DFT results

1. NbMo (space group Cmmm, no. 65): rVV10 atomic volume 17.3 Å^3/atom
2. MgCuSe2 (space group P3m1, no. 156), sheared by +4.5% between the [11-20] and [0001] axes: DFT-PBE mean NN distance 2.461 Å, shortest Se–X distance (X in the first shell) 2.436 Å, distance from Se to its farthest first-shell neighbor 2.625 Å
3. Sc5FeSb3 (space group P63/mcm, no. 193): DFT-PBE (remark: doubtful) net spin moment 0.13 Bohr magnetons per atom
4. ordered Ge0.5Si0.5O2 (space group I-4, no. 82), -3% axial strain along [100] at fixed cross-section: MACE-MPA-0 (machine-learned potential) strain energy per atom 3.214 meV/atom, uniaxial stress (+ tensile, − compressive) -2.068 GPa
5. Cd3Hg3S4Se2 (space group P3m1, no. 156): PET-OMAD-S (machine-learned potential) E_form -0.39 eV/atom
6. Ba3Pb3P4S16 (space group C2/m, no. 12): DFT-PBE E_form -0.90 eV/atom
7. PtNiO2 (space group R-3m, no. 166): WC (remark: not the ground state) net spin moment 0.26 Bohr magnetons per atom
8. TiFeSb (space group F-43m): DFT (LDA) mean density of states in a window of roughly ±0.2 eV centred on E_F 1.522 states/eV per atom, avg. Fermi velocity v_F 1.868 10⁵ m/s, spin polarisation near the Fermi level -29.09 %, largest single-site spin moment (m_max) 0.437 μB
9. V2NbMo2C5 (space group I4/mmm, no. 139): DFT-PBE crystallographic density D_x 7.351 g/cm^3, mean NN distance 2.086 Å, cell length a 3.063 Å, length of lattice vector c 21.52 Å, mean distance d_avg of the 6 nearest atoms from the V site 2.133 Å
10. PtSi2C2Sn (space group P3m1): DFT-PBEsol atomic volume 13.5 Å^3/atom
11. GeTiO4 (space group F-43m, no. 216): DFT-PBE cell length a 8.220 Å, crystallographic density D_x 2.207 g/cm^3, mean NN distance 1.761 Å, shortest Ti–X distance (X in the first shell) 1.808 Å, distance from Ti to its farthest first-shell neighbor 1.808 Å
12. MgZrF6 (space group Fm-3m), at 20 GPa: DFT-PBEsol calculated min. direct gap 7.372 eV
13. SrZrO3 (space group Imma), -2.4% biaxial strain in the (001) plane: PET-OMat-S+D3(BJ) (machine-learned potential) atomic volume 13.5 Å^3/atom [experiment: unstrained SrZrO3 (Pnma): volume 13.79 Å³/atom (diffraction)]
14. ZnAl2ZrN4 (space group Pm, no. 6): DFT-PBEsol (remark: doubtful) harmonic average of the effective mass of holes over crystal directions 2.268 m0
15. TiCoSi (space group P-62m), -3.6% biaxial strain in the (11-20) plane, other dimensions held: DFT-PBE (remark: doubtful) strain energy per atom 51.72 meV/atom
16. NiAs-type molybdenum mononitride, at 10 GPa: DFT-PBE mean density of states in a window of roughly ±0.2 eV centred on E_F 0.468 states/eV per atom, avg. Fermi velocity v_F 6.948 10⁵ m/s
17. LaYSc2O6 (space group P-3m1): DFT-PBE calculated min. direct gap 3.351 eV
18. ZrSnSe4, two-dimensional crystal: DFT (LDA) mean density of states in a window of roughly ±0.2 eV centred on E_F 0.204 states/eV per atom
19. InBN2 (space group P-6m2): rVV10 atomic volume 15.6 Å^3/atom
20. LaYO3 (space group P3m1): B3LYP calculated min. direct gap 6.392 eV
21. Hf3TiNb2N6 (space group P-3m1, no. 164), under biaxial strain of +0.75% in the (0001) plane: DFT-PBEsol atomic volume 10.8 Å^3/atom
22. Tl (space group Fm-3m): LAK atomic volume 35.2 Å^3/atom [experiment: Tl (P63/mmc): volume 28.04 Å³/atom (5 K, diffraction)]
23. Zr2InS3 (space group P-3m1, no. 164), under biaxial strain of +0.8% in the (10-10) plane: DFT-PBE mean density of states in a window of roughly ±0.2 eV centred on E_F 0.480 states/eV per atom, strain energy per atom 0.651 meV/atom, average in-plane stress (tensile positive) 0.615 GPa
24. Li2Mn3VO8 (space group R-3m): DFT-r2SCAN net spin moment 0.82 Bohr magnetons per atom